First-principles data

We ran HISS on NbWGe2Si2 (space group C2/m) and found that its V/N is 14.5 Å^3/atom.
When SrCaRh2Ge2 (space group P4mm) is calculated with PBEsol, the V/N is 21.2 Å^3/atom.
When InAlSb2 (space group P3m1) (-2.25% (0001) biaxial strain) is calculated with HSE06, the calculated E_g is 1.08 eV.
When MgZn2PBr3 (space group Pm) is calculated with PET-OMAD-S+D3(BJ) (machine-learned potential), the V/N is 25.0 Å^3/atom.
We ran HSE06 on AgAlS2 (silver aluminum sulfide) (space group P6_3/mmc) and found that its calculated E_g is 2.60 eV. Experiment gives AgAlS2 (chalcopyrite, I-42d) a band gap of 3.13 eV.
We ran HSE06 on Au2HgSnSeTe3 (space group Cm) and found that its V/N is 31.8 Å^3/atom.
When NaCa2BiO (space group P4/mmm) is calculated with SOGGA, the bulk modulus B_0 is 54 GPa.
When V3B2 (space group P4/mbm) is calculated with SOGGA, the V/N is 9.6 Å^3/atom. When it is measured, the volume is 10.02 Å³/atom (diffraction).
We ran AM05 on LaO2 (space group C2/m) and found that its calculated E_g is 3.32 eV.
We ran PBEsol on LiCu3 (space group Pmm2) and found that its frequency of the lowest Γ-point optical mode (negative values denote imaginary frequencies) is 98.39 cm-1, its EPC constant λ is 0.219 and its electron mean free path (EMFP) at room temperature is 20.58 nm.
When BaPO3 (space group R3m) is calculated with PBEsol, the electron effective mass is 1.49 m_e.
When zinc-blende InP (space group F-43m) (+2.4% shear strain between [110] and [001]) is calculated with HSE06, the calculated minimum vertical band gap is 1.305 eV. Experimentally, unstrained InP (cubic (-43m), F-43m) has a band gap of 1.35 eV.